Within HSE06, a lead-on-tin substitution (PbSn) in PdAgSn4 [P4/mmm, tetragonal] (1 of 16 replaced) (remark: doubtful) is found to have a density of states within about 0.4 eV of the Fermi energy of 0.413 states/eV per atom.

Within PET-OMat-S (machine-learned potential), a neutral vacant silicon site (VSi) in CeMo2CSi2 [P4/mmm, tetragonal] (vs. pure elements, 24 atoms/cell) is found to have an E_f of 2.10 eV.

The (10-10) surface of Ru5Rh [R32, rhombohedral] (4.0 Å thick) was studied in r2SCAN+D3(BJ), where its density of states within about 0.2 eV of the Fermi energy equals 1.469 states/eV per atom.

Within r2SCAN+D3(BJ)+SOC, an antimony-on-tin substitution (SbSn) in In2SnS [I-42d, tetragonal] (1 of 8 replaced) (remark: doubtful: it includes the strain energy of another functional's geometry) is found to have a ΔE_sub of 0.14 eV.

Within PBEsol+D3, GaAlS3 [Cmc21, orthorhombic] is found to have a reciprocal of the direction-averaged inverse hole effective mass of 1.241 m0.

In substituting for Se in SeO2 [P212121] (1 in 8) was studied in r2SCAN+D3(BJ), where its net spin magnetization integrated over the cell equals 1 μ_B and its largest on-site spin moment equals 0.194 μ_B.

The (100) surface of Rb2PdN2O4Cl2 [Cmce, orthorhombic] (7.6 Å thick) was studied in PBEsol, where its ionization energy equals 5.15 eV.

Sr2Ga2Al [C2/m, monoclinic] was studied in r2SCAN, where its volume per atom equals 26.8 A^3/atom.

Within PBEsol, the (100) surface of PtB (platinum monoboride) [I4/mmm, tetragonal] (5.7 Å thick) (remark: doubtful) is found to have a density of states within about 0.2 eV of the Fermi energy of 0.258 states/eV per atom.

Within r2SCAN+SOC, the (010) surface of Bi5Sb7 [Cm, monoclinic] (6.6 Å thick) (remark: doubtful: it includes the strain energy of another functional's geometry) is found to have a surface energy of 0.42 J/m².

VF3 (vanadium(III) fluoride) [Pnma, orthorhombic] was studied in HSE06, where its largest on-site spin moment equals 1.654 μ_B.

Within r2SCAN, ZrTiZnGa [F222, orthorhombic] is found to have a volume per atom of 16.9 A^3/atom.

Within r2SCAN, the (001) surface of CrPd4 [I4/m] (7.7 Å film) (remark: not the ground state) is found to have an average distance from each atom to its closest neighbor of 2.706 angstrom, a vertical distance between the film's topmost and bottommost nuclei of 5.791 angstrom and a shortest nearest-neighbor distance of 2.697 angstrom.

Within HSE06, the (110) surface of Al2GeSe [I-42d, tetragonal] (8.1 Å thick) is found to have a computed band gap E_g of 1.40 eV.

A two-dimensional structure of In5Ga3Te2Se6 [Cm, monoclinic] (1 layer thick) was studied in HSE06+D3, where its average distance from each atom to its closest neighbor equals 2.569 angstrom, its z_max − z_min of the atomic positions equals 5.495 angstrom, its unit-cell edge length a equals 4.004 angstrom and its b-axis lattice constant equals 13.83 angstrom.

The (100) surface of famatinite-type InGa3N4 (9.3 Å thick) was studied in PBEsol, where its computed band gap E_g equals 0.42 eV. In experiments on InGa3N4 (alloy, P63mc), the band gap is 2.55 eV (film, 105 nm, 295 K, optical transmission).

Hf2RuPdBi2 [I-42d, tetragonal] was studied in HISS+SOC, where its electron band mass equals 0.25 m0.

Ni2CuSb [Fm-3m, cubic] was studied in BLYP, where its volume per atom equals 14.5 A^3/atom.

Within vdW-DF2, a carbon-on-boron substitution (CB) in Ba3Pt7B2 [C2/m, monoclinic] (1 of 6 replaced) (remark: doubtful: it includes the strain energy of another functional's geometry) is found to have a ΔE_sub of 1.00 eV.

A zinc-on-magnesium substitution (ZnMg) in CaTi2O4-type magnesium aluminum oxide (1 of 6 replaced) was studied in HSE06, where its computed widest band gap in the vicinity of the Fermi level equals 6.700 eV and its computed gap between the highest occupied and lowest unoccupied levels equals 6.700 eV.

The (11-20) surface of AgCuF6 [R-3, rhombohedral] (5.2 Å thick) was studied in HISS, where its computed band gap E_g equals 2.89 eV.

Within PBEsol, SrAu2SiSe4 [I222, orthorhombic] is found to have an E_form of -0.66 eV/atom.

Within LDA, AlB2-type yttrium diboride is found to have a density of states within about 0.4 eV of the Fermi energy of 0.359 states/eV per atom.

A neutral vacant ruthenium site (Va_Ru) in V7Ru [Im-3m, cubic] (32 atoms/cell) was studied in r2SCAN, where its density of states within about 0.4 eV of the Fermi energy equals 1.301 states/eV per atom.

Within optB86b-vdW, MoCr [Cmmm, orthorhombic] is found to have a density of states within about 0.2 eV of the Fermi energy of 0.779 states/eV per atom and a mean Fermi speed of 5.574 10⁵ m/s.

Within PBEsol, Y3Pd3Zn2Cd [Amm2, orthorhombic] is found to have a computed band gap E_g of 0.00 eV.

The (10-10) surface of Sr2Au3Ga6 [P-62m, hexagonal] (6.8 Å thick) was studied in HSE06, where its density of states within about 0.2 eV of the Fermi energy equals 0.319 states/eV per atom.

The (010) surface of CsSnF2Br [Cm, monoclinic] (3.6 Å thick) was studied in HSE12s, where its computed band gap E_g equals 3.94 eV.

Within r2SCAN, a neutral Ge vacancy (site 2 of 4) in RhPd3Ge4 [Pm] (32-atom cell) is found to have a density of states within about 0.4 eV of the Fermi energy of 0.332 states/eV per atom.

A neutral Ni vacancy (site 1 of 2) in HfTaNi6 [P-6m2] (24-atom cell, from the pure elements) was studied in MACE-MPA-0 (machine-learned potential), where its E_f equals 1.73 eV.

Within r2SCAN, the (110) surface of AgCu3 [P4/mmm] (3.8 Å film) (remark: doubtful) is found to have a density of states within about 0.2 eV of the Fermi energy of 0.278 states/eV per atom.

Within r2SCAN, the (110) surface of MgRh5Zn4 [P4/mmm, tetragonal] (4.2 Å thick) is found to have a surface energy of 1.82 J/m².